tantalum pentoxide (Ta2O5) (Cmmm), (010) face, thickness t = 13.1 Å; optB88-vdW (remark: doubtful: it includes the strain energy of another functional's geometry); surface energy γ: 0.90 J/m^2
MgZr2O5 (Cmcm); DFT (PBEsol); a-axis length: 3.964 angstrom; lattice parameter b: 10.35 angstrom; c-axis length: 10.43 angstrom; calculated density: 4.449 g/cm³; average nearest-neighbor distance: 2.023 angstrom; smallest interatomic separation: 1.976 angstrom
ordered Ta0.5Nb0.5C (110) surface (P4/mmm), thickness t = 6.7 Å; DFT (PBE) (remark: doubtful); near-Fermi-level density of states (DOS, window half-width ≈ 0.2 eV): 0.406 states/eV per atom
Hf3S4Se2 (P-3m1), neutral Cu_i center, relative to the pure elements, supercell of 36 atoms; DFT (PBE) (remark: doubtful: it includes the strain energy of another functional's geometry); formation energy E_f: 0.59 eV
scheelite-type YAsO4 (I41/a), (001) surface, 11.1 Å film; DFT (PBEsol); EA: 3.73 eV
cubic rhenium trioxide, neutral Vac_Re center, cell size N_atoms = 32; DFT (PBEsol) (remark: doubtful); near-Fermi-level density of states (DOS, window half-width ≈ 0.4 eV): 0.294 states/eV per atom
β-yttrium disilicate; DFT (PBE); average volume per atom: 13.3 Å³/atom [lab value: volume 12.91 Å³/atom (100 K, diffraction)]
moissanite-6H (silicon carbide), neutral Vac_C center (site 2 of 3), in the silicon-rich limit, using a cell of 48 atoms; WC (remark: doubtful: it includes the strain energy of another functional's geometry); formation energy E_f: 3.44 eV
TiVSi2 (100) surface (Immm), thickness t = 5.1 Å; r2SCAN meta-GGA (remark: doubtful: it includes the strain energy of another functional's geometry); surface energy γ: 1.89 J/m^2
dimanganese antimonide (Mn2Sb) (P4/nmm), (100) face, thickness t = 3.9 Å; r2SCAN meta-GGA (remark: not the ground state; doubtful: it includes the strain energy of another functional's geometry); surface energy γ: 0.71 J/m^2
sinoite (disilicon dinitride oxide), (010) face, thickness t = 8.2 Å; DFT (PBE) (remark: doubtful: it includes the strain energy of another functional's geometry); surface energy γ: 2.02 J/m^2
L21 VCo2Sn; DFT (PBE); a-axis length: 6.016 angstrom; calculated density: 8.771 g/cm³; average nearest-neighbor distance: 2.605 angstrom; average nearest-neighbor distance around Co (CN = 8): 2.605 angstrom [lab value: a = 5.98 Å]
Mn2Co21B6 (Fm-3m); DFT (PBEsol); near-Fermi-level density of states (DOS, window half-width ≈ 0.4 eV): 1.195 states/eV per atom; electron spin polarization in an energy window around EF: -30.60 %; largest atomic spin magnetic moment: 2.663 Bohr magnetons
α-quartz germanium dioxide (0001) surface, thickness t = 9.6 Å; r2SCAN meta-GGA; ionization energy: 8.71 eV
MnP-type nickel monosilicide (100) surface, thickness t = 7.8 Å; DFT (PBE); surface energy γ: 2.09 J/m^2
Ti4Al2CN (P-3m1); DFT-LDA; near-Fermi-level density of states (DOS, window half-width ≈ 0.2 eV): 0.451 states/eV per atom
ordered K0.5Na0.5I (11-20) surface (R-3m), thickness t = 9.4 Å; PW91 (remark: doubtful: it includes the strain energy of another functional's geometry); surface energy γ: 0.20 J/m^2
SnSi2Ge3 (100) surface (Pmn21), H-capped slab of thickness 4.1 Å; rev-vdW-DF2 (remark: doubtful: it includes the strain energy of another functional's geometry); surface formation energy with respect to the bulk and H2 molecules: 0.380 J/m^2
chalcopyrite silver gallium sulfide (110) surface (I-42d), thickness t = 10.0 Å; DFT-LDA; EA: 4.57 eV
aluminum thiophosphate (AlPS4) (P222), F_S center (site 2 of 2), 1/16 substitution; PBE+D3; total magnetic moment per cell: 1 Bohr magnetons; largest atomic spin magnetic moment: 0.404 Bohr magnetons
ordered Ga0.2Al0.8Sb (100) surface (Imm2), thickness t = 6.5 Å; DFT (PBEsol); ionization energy: 4.95 eV
TaW3S8 (Pmm2); DFT (PBE); near-Fermi-level density of states (DOS, window half-width ≈ 0.4 eV): 0.216 states/eV per atom
ordered Si0.75Ge0.25 (Cc); DFT (PBE); average nearest-neighbor distance around Si (CN = 4): 2.402 angstrom; average nearest-neighbor distance around Ge (CN = 4): 2.445 angstrom
LaPdGa3 (100) surface (I-4m2), thickness t = 8.5 Å; MACE-MPA-0 (machine-learned potential); surface energy γ: 0.96 J/m^2